Q: What does DFT (r2SCAN) give for Sc2ZnSn (#123)?
A: The largest sphere-integrated spin magnetic moment is 0.36 μ_B.

Q: What does r²SCAN+rVV10 give for SnS (#156)?
A: The average volume per atom is 27.7 Å^3/atom.
In experiments on SnS (Pnma), the volume is 24.31 Å³/atom (diffraction).